How well do first-principles methods describe ZnSnSb2 (I-42d)?

### Mean speed of sound
| source | value | notes |
|---|---|---|
| r²SCAN+rVV10 | 2.43 km/s | calculated |
| measured | 2.558 km/s | polycrystal, 295 K, Debye average of pulse-echo speeds extrapolated to zero porosity |

### Bulk modulus
| source | value | notes |
|---|---|---|
| DFT (PBE) | 41.54 GPa | calculated |
| r2SCAN meta-GGA | 48 GPa | calculated |
| GAM | 32.82 GPa | calculated |
| MACE-MPA-0 (machine-learned potential) | 44.63 GPa | calculated |
| r²SCAN+rVV10 | 50 GPa | calculated |
| DFT-LDA | 50.51 GPa | calculated |
| WC | 48 GPa | calculated |
| DFT (PBEsol) | 47.23 GPa | calculated |
| PET-OMAD-S (machine-learned potential) | 43.85 GPa | calculated |
| PET-MAD-S 1.6 (machine-learned potential) | 44.53 GPa | calculated |
| measured | 52.6 GPa | polycrystal, from pulse-echo speeds of sound extrapolated to zero porosity |

### Band gap
| source | value | notes |
|---|---|---|
| HSE06 hybrid DFT | 0.50 eV | calculated |
| GW (G0W0@HSE06) | 0.63 eV | calculated |
| r²SCAN, corrected for spin-orbit coupling | 0.00 eV | calculated |
| mBJ | 0.43 eV | calculated |
| DFT (PBE) | 0.00 eV | calculated |
| SCAN | 0.00 eV | calculated |
| r2SCAN meta-GGA | 0.18 eV | calculated |
| DFT-LDA | 0.00 eV | calculated |
| DFT (PBEsol) | 0.00 eV | calculated |
| LAK | 0.36 eV | calculated |
| rev-vdW-DF2 | 0.00 eV | calculated |
| r²SCAN+D3 | 0.27 eV | calculated |
| QSGW with the vertex | 0.48 eV | calculated |
| GW (G0W0@r²SCAN) | 0.49 eV | calculated |
| measured | 0.4 eV | chalcopyrite, 298 K |

### Lattice constant a
| source | value | notes |
|---|---|---|
| PBE0 | 6.315 Å | calculated |
| BLYP | 6.532 Å | calculated |
| DFT (PBEsol) | 6.277 Å | calculated |
| r²SCAN0 | 6.283 Å | calculated |
| HSE06 hybrid DFT | 6.324 Å | calculated |
| RPBE | 6.464 Å | calculated |
| revPBE | 6.442 Å | calculated |
| r2SCAN meta-GGA | 6.311 Å | calculated |
| r²SCANh | 6.298 Å | calculated |
| r²SCAN+D3 | 6.276 Å | calculated |
| DFT-LDA | 6.22 Å | calculated |
| r²SCAN+rVV10 | 6.28 Å | calculated |
| HSE06+D3 | 6.215 Å | calculated |
| DFT (PBE) | 6.385 Å | calculated |
| measured | 6.28 Å | chalcopyrite |
| measured | 6.284 Å | 295 K, powder XRD |

### Lattice thermal conductivity at 300 K
| source | value | notes |
|---|---|---|
| Boltzmann equation in r²SCAN+rVV10 | 12.4 W/(m K) | calculated |
| DFT (PBEsol) | 10.3 W/(m K) | calculated |
| r²SCAN+rVV10 | 12 W/(m K) | calculated |
| r2SCAN meta-GGA | 12.68 W/(m K) | calculated |
| PET-OMat-S+D3(BJ) (machine-learned potential) | 8.97 W/(m K) | calculated |
| Boltzmann equation in r²SCAN | 12.42 W/(m K) | calculated |
| measured | 4.1 W/(m K) | thermal conductivity, polycrystal, 85% dense, 295 K, less the electrons' part, laser flash |

### Transverse speed of sound
| source | value | notes |
|---|---|---|
| DFT (PBE) | 2.036 km/s | calculated |
| r²SCAN+rVV10 | 2.18 km/s | calculated |
| WC | 2.023 km/s | calculated |
| DFT (PBEsol) | 2.035 km/s | calculated |
| PET-OMAD-S (machine-learned potential) | 1.887 km/s | calculated |
| GAM | 2.047 km/s | calculated |
| DFT-LDA | 2.135 km/s | calculated |
| PET-MAD-S 1.6 (machine-learned potential) | 2.071 km/s | calculated |
| MACE-MPA-0 (machine-learned potential) | 1.708 km/s | calculated |
| measured | 2.3 km/s | corrected for porosity, at room temperature, by ultrasonic pulse echo, on a sintered polycrystal of 85% density |
| measured | 2.302 km/s | polycrystal, 295 K, ultrasonic pulse echo |